First-principles data

Formula, Symmetry, System, observed, Functional, Remark, Highest zone-center phonon frequency [cm⁻¹]
wurtzite ZnS, P63mc, +3.6% shear strain between [11-20] and [1-100], unstrained ZnS (F-43m): highest zone-centre phonon 276.9 cm⁻¹ (inelastic neutron scattering at room temperature), DFT (PBE), without LO-TO splitting, 322